DFT results

With HSE06 hybrid DFT, we obtain for HgCd2ZnSe4 (mercury cadmium zinc selenide) (P-42m, No. 111) a calculated smallest direct gap of 1.18 eV.
With HSE06+D3, we obtain for LuIrSe2S (Pnma) a calculated smallest direct gap of 1.86 eV and a ρ of 9.97 g/cm³.
Calculations on GaLi2GeO3N (Ama2, No. 40) with HSE06 hybrid DFT yield a calculated smallest direct gap of 4.59 eV, a ρ of 4.05 g/cm³ and an E_compound − E_competing phases of 18 meV per atom.
Calculations on GaAlO3 (gallium aluminum oxide) (R32, No. 155) with HSE06 hybrid DFT yield a calculated smallest direct gap of 6.18 eV. In the lab, GaAlO3 (alloy, R-3c) shows a band gap of 6.45 eV (film, XPS energy-loss onset).